Simulation summary

Compound  Space group  System  observed  Functional  Volume [Å³ per atom]
CdGaSbS  R3m  -  -  optPBE-vdW  28.4
Ti2AuB2  #65  -  -  r2SCAN+SOC  11.7
FrRb2Ag3As2  #166  -  -  B1WC  30.1
1T-SnSe2  #164  at 4 GPa  SnSe2 (P-3m1) at ambient pressure: volume 25.74 Å³/atom (diffraction)  PET-MAD-S 1.6+D3(BJ) (machine-learned potential)  23.8